## WCoP2 (space group P63/mmc)
DFT (r2SCAN) results
orientation-averaged linear CTE (100 K): 2.7 ppm/°C
orientation-averaged linear CTE (200 K): 5.5 ppm/°C
orientation-averaged linear CTE (300 K): 6.5 ppm/°C
orientation-averaged linear CTE (400 K): 7.0 ppm/°C
orientation-averaged linear CTE (500 K): 7.3 ppm/°C
orientation-averaged linear CTE (700 K): 7.5 ppm/°C

## HfTi2N (space group Cmmm)
DFT (r2SCAN) results
orientation-averaged linear CTE (1000 K): 7.0 ppm/°C
orientation-averaged linear CTE (1300 K): 7.0 ppm/°C

## zinc orthotitanate (space group #95)
DFT (r2SCAN) results
orientation-averaged linear CTE (100 K): 3.5 ppm/°C
orientation-averaged linear CTE (200 K): 6.9 ppm/°C
orientation-averaged linear CTE (300 K): 8.6 ppm/°C
orientation-averaged linear CTE (400 K): 9.4 ppm/°C
orientation-averaged linear CTE (500 K): 9.9 ppm/°C
orientation-averaged linear CTE (700 K): 10.3 ppm/°C
measured: Zn2TiO4 (alloy, Fd-3m): linear thermal expansion coefficient = 11.7 10⁻⁶/K (293 to 1298 K, high-temperature powder XRD)

## Ca$_2$Rh$_5$B$_4$ (space group #69)
DFT (r2SCAN) results
orientation-averaged linear CTE (100 K): 4.2 ppm/°C
orientation-averaged linear CTE (200 K): 7.0 ppm/°C
orientation-averaged linear CTE (300 K): 8.3 ppm/°C
orientation-averaged linear CTE (400 K): 8.9 ppm/°C
orientation-averaged linear CTE (500 K): 9.3 ppm/°C
orientation-averaged linear CTE (700 K): 9.6 ppm/°C

## BaLaAlO4 (space group P212121)
DFT (r2SCAN) results
orientation-averaged linear CTE (1000 K): 12.1 ppm/°C

## ordered In$_{0.5}$Al$_{0.5}$N (space group #33)
DFT (r2SCAN) results
orientation-averaged linear CTE (1000 K): 5.8 ppm/°C
orientation-averaged linear CTE (1300 K): 5.9 ppm/°C

## Ni$_2$Zn$_3$Si (space group #227)
DFT (r2SCAN) results
orientation-averaged linear CTE (1000 K): 15.2 ppm/°C

## YMn2Ge2 (space group I4/mmm)
DFT (r2SCAN) results
orientation-averaged linear CTE (1000 K): 13.8 ppm/°C

## L12 TiRh$_3$
DFT (r2SCAN) results
orientation-averaged linear CTE (100 K): 5.6 ppm/°C
orientation-averaged linear CTE (200 K): 8.2 ppm/°C
orientation-averaged linear CTE (300 K): 8.9 ppm/°C
orientation-averaged linear CTE (400 K): 9.2 ppm/°C
orientation-averaged linear CTE (500 K): 9.3 ppm/°C
orientation-averaged linear CTE (700 K): 9.5 ppm/°C

## La$_7$Mo$_7$O$_{30}$ (space group #148)
r2SCAN+U results
orientation-averaged linear CTE (100 K): 4.8 ppm/°C
orientation-averaged linear CTE (200 K): 7.2 ppm/°C
orientation-averaged linear CTE (300 K): 8.2 ppm/°C
orientation-averaged linear CTE (400 K): 8.7 ppm/°C
orientation-averaged linear CTE (500 K): 9.0 ppm/°C
orientation-averaged linear CTE (700 K): 9.2 ppm/°C

## Mn3C (space group Pnma)
DFT (r2SCAN) results
orientation-averaged linear CTE (1000 K): 12.7 ppm/°C

## double perovskite WCoCa2O6
r2SCAN+U results
orientation-averaged linear CTE (1000 K): 11.4 ppm/°C